At the DFT-r2SCAN level, infinite-layer NiLaO2 (5 GPa) shows a unit cell dimension a of 3.913 Å, a length of lattice vector c of 3.330 Å, a crystallographic density Dx of 7.476 g/cc, an average nearest-neighbor distance of 2.110 Å, a minimum first-shell coordination distance d_min of La of 2.569 Å and a maximum distance from La to its first-shell neighbors of 2.569 Å. As measured, NiLaO2 (infinite-layer tetragonal, P4/mmm) at ambient pressure has a = 3.958, c = 3.363 Å (300 K, powder XRD). According to evGW0@PBEsol, WMoZrO8 (space group #8) (uniaxially strained by -1.5% along [010]) has a calculated Eg of 5.0 eV.